{"formula": "anti-NiAs-type NbN", "xc": "LDA", "volume per atom [A^3/atom]": 10.5, "measured": "volume 10.55 Å³/atom (diffraction)"}
{"formula": "Sr2ZrSnO6", "sg": "P4/m", "xc": "PET-OMat-S (machine-learned potential)", "volume per atom [A^3/atom]": 14.0}